Computed values

| Crystal | Space group | Case | expt. | Functional | Remark | Result |
|---|---|---|---|---|---|---|
| BaSi2 | P6/mmm, no. 191 | -1% uniaxial strain along [11-20] | unstrained BaSi2 (P6/mmm): volume 26.87 Å³/atom (diffraction) | revTPSS | - | volume 24.4 Å³ per atom |
| CuAcSO6 | P312, no. 149 | - | - | PBEsol | without LO-TO splitting | highest zone-center phonon 752 cm⁻¹ |
| MoTiV2Si4 | Pm, no. 6 | - | - | PBEsol | without LO-TO splitting | highest zone-center phonon 465 cm⁻¹ |
| Ta3W | Cmmm, no. 65 | - | - | GAM | without LO-TO splitting | highest zone-center phonon 183 cm⁻¹ |
| Bi3SbS4Br4 | P1, no. 1 | +2.4% biaxial strain in the (100) plane | - | rVV10 | - | volume 29.1 Å³ per atom |
| BaRbP | F-43m, no. 216 | - | - | PBEsol | - | shear modulus (Hill average) 10.02 GPa; Young's modulus (Hill average) 26.47 GPa; elastic constant C11 46.47 GPa; elastic constant C12 13.69 GPa; elastic constant C44 7.13 GPa |
| Ga5IrSc3 | P-62m, no. 189 | - | - | PBEsol | - | lowest optical phonon at the zone centre (negative if imaginary) 102.3 cm⁻¹; resistivity from phonons at 300 K (in the basal plane) 27.93 μΩ cm; resistivity from phonons at 300 K (along c) 24.65 μΩ cm; electron-phonon coupling constant λ 0.217; electrons' mean free path at 300 K 9.398 nm |
| PdKRbBr2Cl2 | P2/m, no. 10 | - | - | AM05 | - | calculated band gap 1.28 eV |